compound & space group & system & theory & remark & volume [Å³ per atom] & expt. \\
\hline
Fe$_2$HfMgPt$_2$ & Imm2, no. 44 & (001)-plane biaxial strain: +1% & MACE-MPA-0 (machine-learned potential) & - & 15.8 & - \\
LaRu2As2 & I4/mmm & - & GGA-PBE & - & 19.2 & - \\
beta-lithium aluminide & - & (111)-plane biaxial strain: -1% & GGA-PBEsol & - & 15.5 & - \\
PdPt$_3$Si$_4$ & Pm, no. 6 & -1.5% [100] uniaxial strain & PET-OMAD-S (machine-learned potential) & - & 14.7 & - \\
AsBGaSb & P3m1, no. 156 & - & GGA-PBE & - & 20.3 & - \\
FeMnNi$_6$ & P4/mmm, no. 123 & (001)-plane biaxial strain: +0.8% & GGA-PBE & - & 11.3 & - \\
CuGa5Se8 & P-42m & - & DFT-LDA & - & 22.7 & - \\
InN$_3$ScY & I4mm, no. 107 & - & PET-OMAD-S (machine-learned potential) & - & 12.7 & - \\
HfZrTa2S8 & P422 & - & PET-MAD-S 1.6 (machine-learned potential) & - & 19.8 & - \\
HfN$_6$Nb$_5$ & C2/m, no. 12 & -2.4% [100] uniaxial strain & r2SCAN meta-GGA & - & 10.8 & - \\
HgSe$_2$Zn & P3m1, no. 156 & (0001)-plane biaxial strain: -0.8% & SevenNet-0 (machine-learned potential) & - & 26.8 & - \\
GeO$_6$Zr$_2$ & C222, no. 21 & - & rigid-ion Morse (force field) & - & 23.8 & - \\
K2PbClF6 & Fm-3m & at 2 GPa & GGA-PBEsol & - & 19.4 & - \\
Al$_4$AsSb$_3$ & Amm2, no. 38 & - & GGA-PBEsol & - & 27.5 & - \\
GePb & F-43m, no. 216 & - & r2SCAN+rVV10 & - & 31.8 & - \\
NiPdSi$_2$ & P2$_1$, no. 4 & P = 12 GPa & GGA-PBEsol & - & 11.9 & - \\
Na5LiS6 & Amm2 & - & SevenNet-0+D3(BJ) (machine-learned potential) & - & 20.3 & - \\
CN$_4$Zr$_5$ & R-3m, no. 166 & P = 6 GPa & GGA-PBEsol & - & 11.7 & - \\
MoReS$_2$Se$_2$ & P-6m2, no. 187 & - & PBE+D3(BJ) & - & 18.0 & - \\
Ge$_{11}$Si & P3m1, no. 156 & - & PET-OMAD-S (machine-learned potential) & - & 22.5 & - \\
Fe$_3$MnPt$_4$ & I4/mmm, no. 139 & - & PET-OMat-S (machine-learned potential) & not the ground state & 14.2 & - \\
FeB-type HfSi & Pnma & -1% uniaxial strain along [100] & rev-vdW-DF2 & - & 17.0 & unstrained HfSi (Pnma): volume 16.97 Å³/atom (diffraction) \\
GaInSe$_2$ & I222, no. 23 & - & r2SCAN meta-GGA & - & 26.1 & - \\
Ge$_5$N$_8$Si & Pm, no. 6 & - & GGA-PBEsol & - & 12.0 & - \\